How well do first-principles methods describe vaterite-type ErBO3 (C2/c)?

Volume: calculated: r2SCANh 10.52 Å³/atom; r2SCAN 10.58 Å³/atom; HSE06 10.57 Å³/atom; r2SCAN+rVV10 10.52 Å³/atom | lab: 10.79 Å³/atom (293 K, diffraction)